First-principles data

Compound & Space group & Functional & Bulk modulus [GPa] & experimental value \\
\hline
orthorhombic Sr2Mn2O4Te & Pnma & r2SCAN meta-GGA & 72 & - \\
rhombohedral ordered GeTe0.25Se0.75 & R3m & r2SCAN+rVV10 & 37 & GeTe0.25Se0.75 (alloy, P63mc): bulk modulus = 20 GPa (synchrotron powder XRD in a diamond anvil cell) \\
monoclinic Sc3Zr2Co2 & C2/m & r2SCAN meta-GGA & 81 & - \\
tetragonal VO(H2PO4)2 & P4/ncc & r2SCAN+U & 49 & - \\